Calculated properties

Q: What does r²SCAN+U+rVV10 give for lithium silver titanium chloride (LiAg₈Ti₄Cl₂₄) [C2/m]?
A: The V/N is 23.3 Å^3/atom.

Task: estimate the DFT (r2SCAN) result for the Ru-Fe-Ga compound Ru₂FeGa [P4/mmm].
Answer: V/N 13.2 Å^3/atom

Q: What does r²SCAN+rVV10 give for potassium platinum germanide (KPtGe₂) [R3̄m]?
A: The V/N is 23.6 Å^3/atom.

Q: What does DFT (PBE) give for L12 MnPt3 [Pm-3m]?
A: The V/N is 15.1 Å^3/atom.
Measurements on MnPt3 (Pm-3m) find a volume of 14.83 Å³/atom (diffraction).

Q: What does DFT (r2SCAN) give for BP [P6̄m2]?
A: The V/N is 17.3 Å^3/atom.
Experimentally, BP (F-43m) has a volume of 11.68 Å³/atom (diffraction).

Q: What does r²SCAN+rVV10 give for MnSnSe₂Cl [C2/m]?
A: The V/N is 23.6 Å^3/atom.

Q: What does DFT (r2SCAN) give for UAsP [P4/nmm]?
A: The V/N is 20.6 Å^3/atom.

Q: What does r²SCAN+rVV10 give for Ne₂MoS₂ [P3̄m1]?
A: The V/N is 18.8 Å^3/atom.

Q: What does r²SCAN+rVV10 give for silver gallium chloride (Ag₂Ga₃Cl₁₃) [Cm]?
A: The V/N is 27.4 Å^3/atom.

Task: estimate the DFT (r2SCAN) result for lead bismuth selenide (PbBi₂Se₄) [R3̄m].
Answer: V/N 30.0 Å^3/atom

Task: estimate the r²SCAN+rVV10 result for Eu3(PO4)2 [R-3m].
Answer: V/N 12.5 Å^3/atom

Q: What does DFT (PBE) give for BeCN2 [P42/mmc]?
A: The V/N is 14.3 Å^3/atom.

Task: estimate the r²SCAN+rVV10 result for Hg₃AsTeBr [P3].
Answer: V/N 31.9 Å^3/atom

Task: estimate the DFT (r2SCAN) result for titanium germanide (Ti₃Ge) [Pm3̄m].
Answer: V/N 16.0 Å^3/atom

Q: What does r²SCAN+U give for lithium manganese oxide (Li₃Mn₄O₇) [R3]?
A: The V/N is 9.2 Å^3/atom.

Task: estimate the HSE06+D3 result for SiS₂ [I4₁22].
Answer: V/N 20.9 Å^3/atom
In experiments on SiS2 (I-42d), the volume is 21.34 Å³/atom (diffraction).